{"formula": "PbGeC2", "sg": "#115", "xc": "DFT (LDA)", "Debye temperature derived from elastic moduli [K]": 445.1}
{"formula": "Zn4S2SeTe", "sg": "#156", "xc": "DFT (LDA)", "mean atomic volume [Å3/atom]": 22}
{"formula": "TaNbO5", "sg": "Pm", "case": "+1% biaxial strain in the (001) plane", "xc": "PET-MAD-S 1.6 (machine-learned potential)", "mean atomic volume [Å3/atom]": 14}
{"formula": "Janus SnSSe", "sg": "P3m1", "case": "P3m1 order with 50% unlike pairs", "xc": "r2SCAN+D3(BJ)", "configurational energy relative to the ordered P3m1 structure containing 20% unlike pairs [meV per atom]": 2.294}
{"formula": "MoWC2", "sg": "#25", "xc": "DFT-PBEsol", "mean atomic volume [Å3/atom]": 10}
{"formula": "Nb2TaK3O9", "sg": "#65", "xc": "DFT-PBEsol", "enthalpy of formation [eV per atom]": -2.7}
{"formula": "WO3", "sg": "#221", "xc": "DFT-PBE", "density ρ [g cm⁻³]": 6.829, "mean NN distance [Å]": 1.917, "cell length a [Å]": 3.834, "minimum nearest-neighbour distance for W [Å]": 1.917, "lab value": "a = 3.772 Å (powder); WO3 (P21/c): density = 7.16 g/cm³"}
{"formula": "AuInSb2", "sg": "#156", "xc": "DFT-PBE", "minimum optical phonon frequency ω_min at the Γ point (imaginary modes negative) [cm-1]": 26.58}
{"formula": "Zn2SSe", "sg": "P4/mmm", "case": "at 2 GPa", "xc": "PET-MAD-S 1.6 (machine-learned potential)", "mean atomic volume [Å3/atom]": 17}
{"formula": "wurtzite SiGe", "xc": "DFT (LDA)", "minimum optical phonon frequency ω_min at the Γ point (imaginary modes negative) [cm-1]": 71.81}
{"formula": "Ta5As6", "sg": "#193", "xc": "revPBE", "remark": "doubtful: it includes the strain energy of another functional's geometry", "enthalpy of formation [eV per atom]": -0.1}
{"formula": "WNbTa2C4", "sg": "#160", "case": "[1-100], [11-20] shear strain component = +3%", "xc": "DFT-PBEsol", "mean NN distance [Å]": 2.182, "minimum first-shell distance around C [Å]": 2.160, "first-shell C bond distance (max.) [Å]": 2.255}
{"formula": "InNa5Ge2", "sg": "#11", "case": "-0.8% strain applied along the [100] axis", "xc": "DFT-PBEsol", "calculated band gap E_g [eV]": 0.0}
{"formula": "ScGa2Al2N5", "sg": "P1", "xc": "PET-OMat-S+D3(BJ) (machine-learned potential)", "transverse sound velocity v_t of the polycrystalline aggregate [km s⁻¹]": 5.282, "Debye temperature derived from elastic moduli [K]": 824.4}
{"formula": "LuLaO3", "sg": "#167", "xc": "DFT-PBEsol", "remark": "doubtful", "electron effective mass [mₑ]": 0.62}
{"formula": "AlGaAs2", "sg": "#156", "case": "in the GaAlP2 lattice", "xc": "DFT-PBE", "calculated min. direct gap [eV]": 1.308}
{"formula": "8H-ZnS", "xc": "PBEsol+D3(BJ)", "electron effective mass [mₑ]": 0.17, "lab value": "ZnS (phase not stated): electron mass = 0.28 m_e (at Γ)"}
{"formula": "PbCu2O2", "sg": "#15", "case": "(010)-plane biaxial strain: -0.75%", "xc": "SevenNet-0 (machine-learned potential)", "mean atomic volume [Å3/atom]": 15, "lab value": "unstrained PbCu2O2 (C2/c): volume = 15.08 Å³/atom (diffraction)"}
{"formula": "PI3", "sg": "P63", "xc": "r2SCAN+D3(BJ)", "compression modulus [GPa]": 8}
{"formula": "Sb2Te3", "case": "sheet", "xc": "DFT (LDA)", "CBM depth below vacuum [eV]": 4.3}
{"formula": "WMo3S7Se", "sg": "P3m1", "case": "+2% biaxial strain in the (0001) plane", "xc": "PBE+D3(BJ)", "lattice strain Δd/d_0 of the (0001) planes [%]": -0.663}
{"formula": "BiSbSe2Te", "case": "sheet", "xc": "DFT-PBE", "CBM depth below vacuum [eV]": 4.8}
{"formula": "cubic perovskite BaMoO3", "sg": "Pm-3m", "case": "at 6 GPa", "xc": "DFT-PBE", "minimum optical phonon frequency ω_min at the Γ point (imaginary modes negative) [cm-1]": 150.4}
{"formula": "KH", "sg": "Fm-3m", "xc": "DFT-PBEsol", "density ρ [g cm⁻³]": 1.539, "mean NN distance [Å]": 2.787, "cell length a [Å]": 5.573, "⟨d_NN⟩ (K site, 6-fold coordination) [Å]": 2.787, "lab value": "density = 1.4 g/cm³, a = 5.708 Å (fcc)"}